First-principles data

[DFT-HSE06] Ga2TeSe2 [I41md]: calculated E_g = 2.6 eV
[DFT-r2SCAN] cubic GeTe: calculated E_g = 0.2 eV; vs experiment: GeTe (distorted rock salt, R3m): band gap 0.6 eV
[DFT-HSE06] Sr2Fe(CN)2 [Ibam]: calculated E_g = 1.5 eV
[DFT-r2SCAN] CsScO₂ [#227]: calculated E_g = 3.7 eV